Computed values

compound  space group  system  functional  remark  result  experiment
rock-salt lead selenide  -  -  revPBE+D3  without LO-TO splitting  maximum zone-center phonon frequency (no LO-TO splitting) 60 1/cm  zone-centre TO phonon 5.4 meV (far-infrared reflection)
PdGd  Cmcm, no. 63  -  optB88-vdW  -  spin moment at the Gd site 6.96 μB  -
LiI  Fm-3m  -  PET-OMat, harmonic, on a structure that the potential relaxed and DFT didn't  -  long-wavelength transverse optical (TO) phonon frequency 121 1/cm  zone-centre TO phonon 144 cm⁻¹ (NaCl structure)
MnB4  P21/c  -  DFT-r2SCAN  -  volume per atom 7.2 Å³/atom  MnB4 (C2/m): volume 7.33 Å³/atom (diffraction)
rock-salt sodium hydride  -  -  BLYP  -  volume per atom 14.2 Å³/atom  volume 14.53 Å³/atom (diffraction)
Pd2HfIn  Fm-3m  -  PBE+D3  -  total magnetic moment per atom 0.00 μB/atom  -
Li₆Rb₅B₁₁O₂₂  C2, no. 5  -  optB86b-vdW  -  volume per atom 12.4 Å³/atom  volume 12.34 Å³/atom (153 K, diffraction)
tellurantimony (antimony telluride)  -  -  rev-vdW-DF2  -  formation energy -0.12 eV/atom  formation enthalpy -56.5 kJ/mol (rhombohedral, 298 K)
zinc-blende copper(I) bromide  -  based on the r2SCAN crystal structure  PBE0  -  calculated smallest valence-to-conduction band separation at the same k-point 2.88 eV  band gap 2.94 eV (298 K)
rock-salt LaSb  Fm-3m  -  HSEsol  -  volume per atom 33.9 Å³/atom  volume 33.93 Å³/atom (diffraction)
Cd₁₂Ge₁₇B₈O₅₈  P4̄, no. 81  -  revPBE  -  calculated smallest valence-to-conduction band separation at the same k-point 2.06 eV  -
TaCl3  C2/m  -  BEEF-vdW  -  lattice constant a 6.305 Å; unit-cell parameter b 9.988 Å; length of lattice vector c 6.688 Å; angle β between lattice vectors a and c 106.41 deg  -
cubic europium titanate  -  -  RPBE  -  B0 162 GPa  bulk modulus 180.9 GPa (cubic perovskite, powder, 300 K, high-pressure x-ray diffraction)
Mg₁₀Si₃O₁₈H₄  Pnn2, no. 34  -  r²SCAN+D4  -  calculated Eg 6.16 eV  -
Zn₂MoO₇Te  P2₁, no. 4  -  revPBE+D3  D3 may have made this false  lattice constant a 5.188 Å; unit-cell parameter b 8.395 Å; length of lattice vector c 7.283 Å; angle β between lattice vectors a and c 99.33 deg  -
YAP (yttrium orthoaluminate)  -  -  SCAN  -  B0 212 GPa  bulk modulus 192 GPa (GdFeO3-type perovskite, isothermal, from high-pressure compression)
Ba3Zr2S7  P42/mnm  -  PBE+D3  -  lattice constant a 7.074 Å; length of lattice vector c 25.147 Å  a = 7.071, c = 25.418 Å (n=2 Ruddlesden-Popper, tetragonal, single crystal, 100 K, single-crystal X-ray diffraction)
MnP-type NiSi  Pnma  -  DFT-PBEsol  -  volume per atom 11.8 Å³/atom  volume 12.15 Å³/atom (diffraction)
rock-salt lithium chloride  Fm3̄m, no. 225  based on the r2SCAN crystal structure  HISS  -  calculated Eg 8.53 eV  band gap 9.5 eV (NaCl structure, approximate value)
Au₂Tm  I4/mmm, no. 139  -  vdW-DF-cx  -  lattice constant a 3.640 Å; length of lattice vector c 8.879 Å  a = 3.648, c = 8.9 Å (MoSi2 type)
B1 sodium iodide  -  -  optB88-vdW  -  volume per atom 33.4 Å³/atom  volume 33.90 Å³/atom (diffraction)
A15 IrV₃  -  -  r²SCAN, corrected for spin-orbit coupling  -  formation energy -0.57 eV/atom  -
chromium germanium carbide MAX phase  -  -  revPBE  -  elastic stiffness constant C33 309 GPa; elastic stiffness constant C44 93.0 GPa; elastic stiffness constant C66 73.9 GPa  -
V₂CuS₄  Fd3̄m, no. 227  -  PBE0  -  volume per atom 17.4 Å³/atom  -